Simulation summary

formula & space group & case & method & remark & result & expt. \\
\hline
BaCu4As2 & R-3m & - & LDA & - & ΔE$_f$ -0.36 eV/atom & - \\
Pt$_4$Te$_4$SSe$_3$ & Cm, no. 8 & - & r2SCAN+rVV10 & - & density of states within about 0.4 eV of the Fermi energy 0.298 states/eV per atom & - \\
palladium diantimonide (PdSb$_2$) & Pnnm, no. 58 & - & WC & - & incompressibility 99 GPa & - \\
GaSn$_2$CuO$_4$ & C2/m, no. 12 & +3% uniaxial strain along [001], other dimensions held & HSE12s & - & calculated direct gap E$_g$,dir 2.532 eV; elastic strain energy 7.720 meV/atom; σ$_{uniaxial}$ (tensile > 0) 5.587 GPa & - \\
phosphorus mononitride (PN) & C2/m, no. 12 & - & HSE06+D3(BJ) & - & calculated band gap 2.54 eV & - \\
ScYSe$_2$ & R3m, no. 160 & - & r2SCAN & - & lattice constant a 3.877 Å; c 20.55 Å; volumetric mass density 5.433 g/cc; average nearest-neighbor distance 2.750 Å & - \\
Ga3AlP2Sb2 & R3m & +1.2% uniaxial strain along [11-20] & CAM-B3LYP+SOC & - & elastic strain energy 1.352 meV/atom; σ$_{uniaxial}$ (tensile > 0) 1.455 GPa & - \\
A15 RhNb$_3$ & - & - & r2SCAN-L & - & cell volume per atom 17.2 A^3/atom & volume 16.73 Å³/atom (diffraction) \\
Hf3Ag2AuZn6 & Immm & - & r2SCAN & - & cell volume per atom 16.3 A^3/atom & - \\
Sr3Ti2SnO9 & P-3m1 & - & r2SCAN+D3(BJ)-ATM & - & ΔE$_f$ -3.17 eV/atom & - \\
alpha-ZrBaP$_2$O$_8$ & - & - & MACE-MPA-0 (machine-learned potential) & - & ΔE$_f$ -3.01 eV/atom & - \\
TiO2(B) & C2/m & +1% uniaxial strain along [010], other dimensions held & GFN1-xTB (tight binding) & - & calculated direct gap E$_g$,dir 2.112 eV & unstrained TiO2 (anatase, I41/amd): smallest direct gap 3.5 eV \\
Si$_2$CGe & Pmn2$_1$, no. 31 & +2.4% uniaxial strain along [010] & BEEF-vdW & - & density of states within about 0.2 eV of the Fermi energy 0.183 states/eV per atom & - \\
Ga$_3$InAs$_2$Sb$_2$ & R3m, no. 160 & on the lattice of InAl3As2Sb2 & HISS & doubtful & calculated band gap 0.42 eV & - \\
In$_3$Mo$_2$Sb & Fmm2, no. 42 & - & HISS & - & density of states within about 0.2 eV of the Fermi energy 0.195 states/eV per atom & - \\
Ti3VW2Rh3Ga3 & Imm2 & - & HSE06 & not the ground state & density of states within about 0.4 eV of the Fermi energy 0.334 states/eV per atom; spin polarisation near the Fermi level -73.88 %; maximum atom-resolved spin moment 2.727 Bohr magnetons; ΔE$_{mix}$ vs. F$\bar{4}$3m TiVRhGa and F$\bar{4}$3m TiWRhGa -43.09 meV/atom & - \\
Ca3AgMg2 & P4/mmm & - & r2SCAN & - & volumetric mass density 2.635 g/cc; average nearest-neighbor distance 3.316 Å; lattice constant a 3.820 Å; c 11.95 Å; average distance from the Mg site to its 14 nearest neighbors 3.622 Å & - \\
CuBSe$_2$ & C2/m, no. 12 & - & r2SCAN & - & density of states within about 0.4 eV of the Fermi energy 0.214 states/eV per atom & - \\
β-Sn & I41/amd & +1.6% biaxial strain in the (100) plane & OFR2 & - & cell volume per atom 27.3 A^3/atom & unstrained Sn (I41/amd): volume 27.05 Å³/atom (diffraction) \\
Mo$_4$W$_2$Nb$_3$ & P$\bar{3}$m1, no. 164 & - & PBEsol & without LO-TO splitting & ω$_{max}$(Γ) 258 cm-1 & - \\
Zn$_3$Se$_2$O & Cmc2$_1$, no. 36 & - & PBEsol & - & ΔE$_f$ -0.88 eV/atom & - \\
AlAg$_3$ & R$\bar{3}$m, no. 166 & - & r2SCAN & - & resistivity ρ at 300 K 5.3 micro-ohm cm & AlAg3 (P4332): resistivity 36.4 μΩ cm (298 K) \\
Zn$_2$YGe & P4/mmm, no. 123 & - & r2SCAN & - & density of states within about 0.2 eV of the Fermi energy 0.264 states/eV per atom; mean Fermi velocity ⟨v$_F$⟩ 9.694 10⁵ m/s & - \\
WNb$_5$ & Cmmm, no. 65 & - & r2SCAN-L & - & density of states within about 0.4 eV of the Fermi energy 1.258 states/eV per atom & - \\
Re$_3$S$_5$Te & Cm, no. 8 & - & HSE06+D3(BJ) & - & ΔE$_f$ -0.39 eV/atom & - \\
SnSi4C & Imm2 & - & HISS & without LO-TO splitting & ω$_{max}$(Γ) 603 cm-1 & - \\
Pb4CdSTe4 & R-3m & - & PBEsol & - & cell volume per atom 30.4 A^3/atom & - \\
WZn & P21/m & - & AM05 & - & density of states within about 0.2 eV of the Fermi energy 0.319 states/eV per atom & - \\
Ti2MoPt & Fm-3m & - & PBEsol & without LO-TO splitting & ω$_{max}$(Γ) 268 cm-1 & - \\
LaSeO$_3$Cl & P2$_1$/m, no. 11 & - & r2SCAN+D4 & - & low-frequency dielectric constant 8.8 & - \\
Ba$_2$H$_2$BrI & P4mm, no. 99 & - & PBEsol+D3(BJ) & - & calculated direct gap E$_g$,dir 2.835 eV & - \\
InCu$_2$N & R$\bar{3}$m, no. 166 & - & HSE06 & - & ΔE$_f$ 0.68 eV/atom & - \\